In experiments on Ba2YNbO6 (Fm-3m), the highest zone-centre phonon is 806 cm⁻¹ (powder, Raman). We ran DFT-PBEsol on double perovskite BYNO (remark: without LO-TO splitting) and found that its highest optical phonon frequency at Γ is 806 1/cm.

When tetragonal In3NAs2 [I-4m2, #119] is calculated with PBE+D3(BJ) (remark: without LO-TO splitting), the highest optical phonon frequency at Γ is 376 1/cm.

We ran DFT-PBE on Ge6TeS2Se3 [Cm] and found that its mean first-shell distance ⟨R⟩ for the Ge site is 2.892 angstrom.

Measurements on CrN (phase not stated) find an ordered moment of 2.36 μB (for Cr, 4.2 K, low-temperature distorted phase, neutron diffraction). When CrN [I4/mmm] is calculated with DFT-PBEsol, the maximum local spin moment is 2.132 μ_B.